Calculations on a substitutional Te impurity at the As site (3-fold site) in Ba₂PtAs₂ (space group C2/m) (1 in 12) with r²SCAN+SOC yield a DOS within ~0.4 eV of E_F of 0.385 states/eV per atom.

Calculations on the (110) surface of TiNi2Cu (space group P4/mmm) (8.6 Å film) with vdW-DF3-opt1 yield a workfunction of 4.8 eV.

With WC, we obtain for the (010) surface of Hg₂Zn₂S₃Se (space group Cm) (4.0 Å film) an EA of 3.3 eV.

Calculations on the (010) surface of AgAl₃ (space group Pmmn) (4.0 Å film) with r²SCAN yield a specific surface energy of 1.2 J/m².

Calculations on a neutral Ta vacancy (next to 4 Pd, 6 Ta and 4 W) in Ta5W4Pd (space group P4/mmm) (40-atom cell, from the pure elements) with r²SCAN yield an energy of formation of 2.4 eV.

With r²SCAN, we obtain for the neutral Zr vacancy (site 1 of 2) in HfZrC₂ (space group P-3m1) (36-atom cell) a DOS within ~0.4 eV of E_F of 0.285 states/eV per atom.

With r²SCAN, we obtain for the (110) surface of NbV4Mn5 (space group P4/mmm) (6.1 Å film) (remark: doubtful) a workfunction of 4.6 eV.

With r²SCAN0, we obtain for Ba2UMnO6 (space group Fm-3m) a computed ε(lowest unoccupied) − ε(highest occupied) of 2.700 eV and a maximum local spin moment of 4.126 μB.

Calculations on a substitutional K impurity at the Ba site in BaPbSn₂O₆ (space group Pmm2) (1 in 4) with PET-OMat-S (machine-learned potential) yield an energy of substitution of 3.8 eV.

Calculations on the (11-20) surface of SrVZnF₆ (space group P312) (10.8 Å film) with HSE06 yield an EA of 2.3 eV.

With PBEsol, we obtain for neutral antisite S on the Br sublattice in a sheet of ZrS₂Br₂ (30-atom cell) (remark: doubtful) an EA of 5.8 eV.

Calculations on PtCuAl₆ (space group Pmmm) with EAM (force field) yield a K_0 of 92 GPa.

As measured, undoped TeO3 (VF3-type rhombohedral (phase I, beta-TeO3), R-3c) has a band gap of 3.25 eV (powder). Calculations on Ge substituting for Te in TeO3 (space group R-3c) (1 in 8) with HSE06 yield a computed largest gap near E_F of 1.947 eV, a computed ε(lowest unoccupied) − ε(highest occupied) of 0.441 eV, a M_tot per cell of 2 μB and a maximum local spin moment of 0.307 μB.

With sX-LDA, we obtain for the (010) surface of Ga2Al3AsSb4 (space group Cm) (6.4 Å film) an IP of 5.4 eV.

With SevenNet-0 (machine-learned potential), we obtain for Ba₃Sr₃S₂Te₂Se₂ (space group P2/m) a K_0 of 37 GPa.

Calculations on the neutral O vacancy (site 2 of 2) in Ca₃TaO₆ (space group R-3) (40-atom cell) with PBEsol yield a DOS within ~0.4 eV of E_F of 0.736 states/eV per atom.

With HSE06, we obtain for neutral antisite La on the Sc sublattice (next to 12 Al and 4 Sc) in LaSc₃Al₈ (space group Cm) (36-atom cell) a DOS within ~0.4 eV of E_F of 0.453 states/eV per atom.

Calculations on a neutral Ni-on-Bi antisite in Ni2In2Bi (space group P3m1) (30-atom cell) with PBEsol yield a DOS within ~0.4 eV of E_F of 0.504 states/eV per atom.

Calculations on CaSrZnBi₂ (space group Cmc2₁) with PBEsol yield a computed E_g of 0.0 eV.

Calculations on MgNiGa (space group P-62m) with HSE06 (remark: doubtful: it includes the strain energy of another functional's geometry) yield an enthalpy of formation of -0.3 eV per atom.

Calculations on CaMgLaAg (space group P4mm) with mBEEF yield a DOS within ~0.2 eV of E_F of 0.781 states/eV per atom and an average Fermi velocity of 3.501 10⁵ m/s.

With r²SCAN, we obtain for Sc₄SiTe₃ (space group I4/mmm) a DOS within ~0.2 eV of E_F of 0.465 states/eV per atom.

Calculations on the (10-10) surface of γ-manganese selenide (14.3 Å film) with r²SCAN (remark: not the ground state) yield a total magnetic moment per atom of 2.5 μB/atom.

With PBEsol, we obtain for the neutral Ta vacancy in TaNb₂Rh₃ (space group P4/mmm) (24-atom cell, from the pure elements) an energy of formation of 2.3 eV.